Task: estimate the PBEsol result for Ga2BN2P (Imm2) (+1% uniaxial strain along [001]).
Answer: strain energy per atom 0.818 meV atom⁻¹ and longitudinal stress in uniaxial tension (+) or compression (−) 2.364 GPa

Task: estimate the PBEsol result for BaPbWO6 (P312).
Answer: average electron effective mass 0.45 m0

Task: estimate the r2SCAN result for triclinic ordered Si0.25Ge0.75O2 (P1, No. 1).
Answer: Si–neighbour distance averaged over the 4 closest atoms 1.620 Å

Task: estimate the r2SCAN result for trigonal In5AlAs6 (P3m1, No. 156) (uniaxially strained by -2.25% along [1-100]).
Answer: theoretical band gap 0.31 eV

Q: What does HSE06 give for tetragonal Rb2Cs2OBr2 (I4/mmm, No. 139) (remark: doubtful: two programs disagree under PBEsol)?
A: The c lattice constant is 17.38 Å.

Task: estimate the PBEsol result for vacancy-ordered double perovskite Rb2SnBr6 (Fm-3m).
Answer: cell volume per atom 33.3 Å³ per atom

Task: estimate the TASK result for 2H-tin(IV) sulfide ((0001) in-plane biaxial strain of -3%).
Answer: theoretical band gap 2.24 eV
Experimentally, unstrained SnS2 (P-3m1) has an optical gap of 2.29 eV (300 K, piezoreflectance).

Q: What does MN12-SX give for calcite CaCO3 (R-3c) (+0.75% biaxial strain in the (10-10) plane)?
A: The theoretical band gap is 7.05 eV.

Task: estimate the PBEsol result for rhombohedral Mg2CdTeO6 (R3, No. 146).
Answer: formation enthalpy -1.83 eV/atom

Task: estimate the HSE06 result for orthorhombic ordered Cs0.5K0.5S (Imm2, No. 44).
Answer: cell volume per atom 39.2 Å³ per atom

Q: What does BEEF-vdW give for CaCu4As2 (R-3m) (+2.25% shear strain between [0001] and [1-100])?
A: The density of electronic states g(E) within roughly 0.2 eV on either side of the Fermi level is 0.175 states/eV per atom, the strain energy per atom is 0.447 meV atom⁻¹ and the shear component of the stress tensor is 0.404 GPa.

Task: estimate the r2SCAN result for rhombohedral BaAu3 (R-3m, No. 166).
Answer: theoretical band gap 0.00 eV

Task: estimate the r²SCAN+SOC result for orthorhombic PbGa2Te4 (Cccm, No. 66).
Answer: formation enthalpy -0.38 eV/atom

Q: What does GW (G0W0 from r²SCAN) give for tetragonal CuAl2AsS2 (I-4m2, No. 119) (in the CuAl2AsSe2 lattice)?
A: The theoretical min. direct gap is 1.385 eV.

Q: What does AM05 give for rhombohedral LaCaPtAl (R3m, No. 160)?
A: The cell volume per atom is 29.6 Å³ per atom.

Task: estimate the GW (G0W0 from HSE06) result for Ca3S2Se (Immm).
Answer: theoretical band gap 4.11 eV

Task: estimate the AM05 result for monoclinic Ta3VC2Si2 (Pm, No. 6) (remark: doubtful: the average over energy may be far from the value at the Fermi level itself, and can even change the other way).
Answer: density of electronic states g(E) within roughly 0.2 eV on either side of the Fermi level 0.495 states/eV per atom

Task: estimate the SevenNet-0 (machine-learned potential) result for tetragonal ordered Ca3Mg0.5Cd1.5In (I4mm, No. 107) (remark: without LO-TO splitting).
Answer: highest-frequency Γ mode without LO–TO splitting 162 cm-1

Q: What does r²SCAN+SOC give for monoclinic AgAl (Pm, No. 6)?
A: The density of electronic states g(E) within roughly 0.2 eV on either side of the Fermi level is 0.269 states/eV per atom.

Q: What does PBEsol give for tetragonal MgAg2SnTe4 (I-4, No. 82) (uniaxially strained by -2.4% along [100])?
A: The theoretical band gap is 0.20 eV.

Q: What does HSE06 give for triclinic Cd2HgSeTe2 (P1, No. 1)?
A: The theoretical band gap is 0.85 eV.

Task: estimate the HSE06 result for Sr2In2O5 (I-42m).
Answer: theoretical band gap 2.99 eV

Task: estimate the PBEsol result for cristobalite-type PNO (I212121, No. 24) (uniaxially strained by -0.8% along [100]).
Answer: strain energy per atom 0.228 meV atom⁻¹ and longitudinal stress in uniaxial tension (+) or compression (−) -0.724 GPa

Task: estimate the PBEsol result for rhombohedral CuAl4 (R-3m, No. 166) (remark: without LO-TO splitting).
Answer: highest-frequency Γ mode without LO–TO splitting 308 cm-1